| compound | space group | case | expt. | theory | remark | result |
|---|---|---|---|---|---|---|
| manganese telluride | - | nanosheet, using the CuTe cell parameters | - | r2SCAN+rVV10 | - | calculated bandgap energy 0.00 eV |
| CdI2-type tin diselenide | - | - | - | rev-vdW-DF2 | - | elastic modulus C33 27.96 GPa; elastic modulus C44 9.68 GPa; ν_VRH 0.263 |
| Ti3NbCo12 | Cmmm | at 10 GPa | - | DFT (PBEsol) | - | mean atomic volume 10.7 Å3/atom |
| YScGaN₃ | C2/m, no. 12 | using the YScAlN₃ cell parameters | - | r2SCAN meta-GGA | - | mean NN distance 2.119 Å; avg. NN distance at the Ga site (6 neighbors) 2.212 Å |
| Ga₄N₃As | Pmm2, no. 25 | [010]–[100] shear strain: +1.5% | - | GFN1-xTB (tight binding) | - | strain-induced change in total energy 0.325 meV per atom; shear stress τ 0.457 GPa |
| AlBNP | P3m1, no. 156 | - | - | HSE06 hybrid DFT | - | calculated min. direct gap 2.235 eV |
| Ru₂Co₂CuAl₃ | P2/m, no. 10 | - | - | DFT (PBE) | - | cell parameter a 5.821 Å; length of lattice vector b 2.953 Å; cell parameter along the c axis 6.506 Å; volumetric mass density 7.681 g/cm³; mean NN distance 2.513 Å; β (conventional cell) 116.1 degrees |
| chalcopyrite copper indium diselenide | - | +2% uniaxial deformation along [001] | unstrained CuInSe2 (chalcopyrite, I-42d): a = 5.79, c = 11.62 Å, density = 5.77 g/cm³ | DFT (PBE) | - | cell parameter a 5.813 Å; cell parameter along the c axis 12.04 Å; volumetric mass density 5.492 g/cm³; mean NN distance 2.499 Å; shortest Se–neighbor distance in the first coordination shell 2.446 Å; distance from selenium to the furthest atom in its first coordination sphere 2.657 Å |
| Cu₂AlGaS₄ | I-4, no. 82 | - | - | DFT (PBEsol) | doubtful | calculated bandgap energy 1.16 eV |
| SmPtSi3 | I4mm | -1.5% biaxial strain in the (001) plane | - | DFT (PBE) | - | cell parameter a 4.240 Å; cell parameter along the c axis 9.864 Å; volumetric mass density 8.047 g/cm³; mean NN distance 2.551 Å; shortest Sm–neighbor distance in the first coordination shell 3.130 Å; distance from samarium to the furthest atom in its first coordination sphere 3.444 Å |
| Ag₃CuCl₂Br₂ | R-3m, no. 166 | P = 1 GPa | - | HSE06 hybrid DFT | - | calculated min. direct gap 1.774 eV |
| ordered Hf₀.₅Ti₀.₅C | Cmmm, no. 65 | - | - | DFT (PBE) | - | density of electronic states g(E) within roughly 0.2 eV on either side of the Fermi level 0.259 states/eV per atom |
| Sc₂AlN₃ | Immm, no. 71 | [001]–[100] shear strain: +2.25% | - | DFT (PBEsol) | - | strain-induced change in total energy 2.054 meV per atom; shear stress τ 2.836 GPa |
| HgTe | P3221 | -2.25% uniaxial strain along [1-100], other dimensions held | - | DFT (PBEsol) | - | strain-induced change in total energy 2.525 meV per atom; σ_uniaxial (tensile > 0) -1.177 GPa |
| InB2N3 | R-3c | - | - | vdW-DF2 | - | calculated bandgap energy 2.33 eV |
| K₂Li₈TaNbO₁₀ | P1, no. 1 | - | - | HSE06 hybrid DFT | - | calculated min. direct gap 5.711 eV |
| MnPtCu | P3m1 | - | - | DFT (PBE) | not the ground state | magnetization M 1.32 μB/atom |
| alpha-lead fluoride | Pnma, no. 62 | - | volume = 15.91 Å³/atom (diffraction) | DFT (PBEsol) | - | mean atomic volume 15.7 Å3/atom |
| tetragonal CaO2 | I4/mmm | - | - | GW (G0W0 from PBE) | - | calculated bandgap energy 5.54 eV |
| NbSTe | P-6m2, no. 187 | - | - | rev-vdW-DF2 | - | volumetric mass density 6.217 g/cm³; mean NN distance 2.652 Å; cell parameter a 3.438 Å; cell parameter along the c axis 13.18 Å; avg. NN distance at the Nb site (6 neighbors) 2.652 Å |
| Li2TaNbO6 | R3 | R3 order with 54% unlike pairs | - | r2SCAN meta-GGA | doubtful: it includes the strain energy of another functional's geometry | relative energy vs. the R3 ordering with 100% heteroatomic pairs 100.1 meV per atom |
| PtPdSi | F-43m | - | - | PET-MAD-S 1.6 (machine-learned potential) | - | mean atomic volume 15.3 Å3/atom |
| RbZn2BO3Cl2 | R32 | - | - | HSE06@PBE | - | calculated min. direct gap 6.099 eV |
| Pt₂NiAg₂Cu₇ | Pmmm, no. 47 | -2.4% (001) biaxial strain | - | DFT (PBEsol) | - | distance from copper to the furthest atom in its first coordination sphere 2.766 Å; relative change in the (001) interplanar spacing 3.313 % |